Calculations on CSi₇ (P1) (-0.75% biaxial strain in the (001) plane, indexed on the ordered cell) with r2SCAN meta-GGA yield a density of states within about 0.4 eV of the Fermi energy of 0.057 states/eV per atom.

Calculations on a sheet of 1T-Sc₂CCl₂ (number of layers: 3) with rVV10 yield a valence band maximum below the vacuum level of 6.08 eV.

With DFT (PBE), we obtain for V_N⁰ (next to 3 Sc and 3 Y) in ordered YSc₀.₅Al₀.₅N₂ (R-3m) (32 atoms per supercell, pure elements as reference) a formation enthalpy of 3.56 eV.

Calculations on a sheet of ordered W₀.₅Mo₀.₅STe (Cm) (number of layers: 2) with LAK yield a WF of 2.98 eV.

With DFT (PBEsol), we obtain for the (100) surface of Sc₂O₃ (scandium oxide) (C2/m) (film thickness 22.5 Å) a calculated band gap of 3.76 eV. Measurements on bulk Sc2O3 (cubic, Ia-3) find a band gap of 6.0 eV.

Calculations on a (111)-oriented L12 VPt₃ surface (film thickness 4.5 Å) with DFT (PBEsol) yield a mean nearest-neighbour distance of 2.524 angstrom, a height difference between the highest and lowest nuclei in the film of 2.323 angstrom and a separation of the closest pair of atoms of 2.524 angstrom.

With PBE+D3(BJ), we obtain for V_Se⁰ (site 6 of 8) in ordered Ga₀.₆₂₅Al₀.₃₇₅Se (P3m1) (48 atoms per supercell) an average outward displacement of the defect's nearest neighbors of -0.378 angstrom and a maximum host-atom displacement Δr_max of 0.381 angstrom.

Calculations on HfSiC₂ (R3m) with DFT (PBEsol) yield a formation energy from the elements of -0.02 eV/atom.

With DFT (PBE), we obtain for Sr2TeSe (P4/mmm) an incompressibility of 37 GPa.

Calculations on In2AlGaS2Se2 (Pm) with PBE+D3(BJ) yield a hole effective mass m_h* harmonically averaged over directions of 0.300 m_e and a ΔE_mix vs. Pm InGaSSe and Pm InAlSSe of -10.47 meV per atom.

Calculations on zincblende gallium antimonide (F-43m) with DFT-LDA yield an incompressibility of 55 GPa. Experiment gives it a bulk modulus of 56.3 GPa (zincblende).

With DFT (PBEsol), we obtain for the (11-20) surface of Sn2SeTe (R-3m) (8.6 Å film) a conduction band minimum below the vacuum level of 4.02 eV.

With MACE-MPA-0 (machine-learned potential), we obtain for the (010) surface of AuCuSn8 (C222) (17.6 Å film) a γ_surf of 0.32 J m⁻².

With DFT-LDA, we obtain for BPS₄ (boron thiophosphate) (I-4) a single-crystal elastic constant C44 of 55.13 GPa, a maximum phonon frequency at Γ (simulation cell) of 686.1 1/cm, a VRH Poisson's ratio of 0.223, a longitudinal acoustic velocity (polycrystalline average) of 5.754 km s⁻¹, a transverse wave speed c_T in a polycrystalline solid of 3.437 km s⁻¹ and a Debye temperature from elastic constants of 433.9 K.

Calculations on Mo₉B₅P (Amm2) (intermediate defect pair) with DFT-LDA (remark: doubtful: it includes the strain energy of another functional's geometry) yield an E(pair) − E(isolated defects) of -0.203 eV.

Calculations on AlSe (aluminum monoselenide) (C2/m) with MACE-MPA-0+D3(BJ) (machine-learned potential) yield a cell volume per atom of 25.7 Å³/atom.

Calculations on the (110) surface of diamond (carbon) (hydrogen-terminated film, 18.9 Å thick) with r2SCAN meta-GGA yield a distance between the slab's top and bottom atomic planes, not counting H of 17.57 angstrom and a smallest separation between two non-hydrogen atoms of 1.521 angstrom.

With r2SCAN+SOC, we obtain for a (100)-oriented VWMoSi₆ surface (Fmm2) (film thickness 4.5 Å) a calculated band gap of 0.00 eV.

Calculations on Ga_Al⁰ in ordered Ga₀.₇₅Al₀.₂₅As (Cm) (32 atoms per supercell) with PBE0@PBE yield a calculated largest energy gap near the Fermi level of 1.690 eV and a calculated E_LUMO − E_HOMO of 1.690 eV. As measured, Ga0.75Al0.25As (alloy, F-43m) has a band gap of 1.81 eV (film, 300 K, direct, reflectivity).

Calculations on S substituting for N (next to 2 Ge and 1 Si) in GeSiN2O (Cm) (1 in 12) with DFT (PBE) yield a unit-cell parameter a of 5.649 angstrom, a unit cell dimension b of 9.376 angstrom, a c of 5.079 angstrom, a ⟨d⟩ from the doped site to its 3 NNs of 2.278 angstrom and a change in average atomic volume of 2.526 %.

Calculations on a (100)-oriented LaMnSi surface (P4/nmm) (film thickness 8.0 Å) with DFT (PBE) yield a γ_surf of 1.18 J m⁻².

With DFT (PBEsol), we obtain for a (110)-oriented Au₅Ag surface (C2/m) (film thickness 5.4 Å) a γ_surf of 1.27 J m⁻².

With HSE06 hybrid DFT, we obtain for a (110)-oriented rocksalt sodium bromide surface (film thickness 10.6 Å) a conduction band minimum below the vacuum level of 2.08 eV. In the lab, NaBr (Fm-3m) shows an electron affinity of 0.4 eV (experimental parameter quoted from the review by Poole et al.).

With DFT-LDA, we obtain for a sheet of BiSb₃Se₃Te₃ (Pm) (1L nanosheet) (remark: doubtful) a valence band maximum below the vacuum level of 5.17 eV.

Calculations on Al₃PAsSb (Imm2) with MACE-MPA-0 (machine-learned potential) yield a formation energy from the elements of -0.38 eV/atom.

Calculations on a neutral Al vacancy (site 1 of 6) in Al6N5P (P3m1) (36-atom cell, from the pure elements) with DFT (PBEsol) yield a formation enthalpy of 5.91 eV.

With PET-OMat-S+D3(BJ) (machine-learned potential), we obtain for In₅GaAs₆ (Cm) a Debye temperature from elastic constants of 240.6 K.

Calculations on La_Ca in CaIn₂Si₂ (P4mm) (doped with 25% lanthanum) with DFT-LDA yield a density of states within about 0.4 eV of the Fermi energy of 0.223 states/eV per atom.

With DFT (PBEsol), we obtain for a neutral Si vacancy in SrSi2 (P4332) (24-atom cell) an average outward displacement of the defect's nearest neighbors of -0.097 angstrom and a maximum host-atom displacement Δr_max of 0.372 angstrom.

With DFT-LDA, we obtain for ordered Mg₀.₂₅Cd₀.₂₅Zn₀.₅O (Pm) a formation energy from the elements of -1.89 eV/atom.

With PBE+D3(BJ), we obtain for V_As⁰ in Mg₆As₂BiSb (Fmm2) (30 atoms per supercell, pure elements as reference) (remark: doubtful: it includes the strain energy of another functional's geometry) a formation enthalpy of 2.93 eV.

With SevenNet-0 (machine-learned potential), we obtain for SrCaPBr (P4/mmm) a cell volume per atom of 28.9 Å³/atom.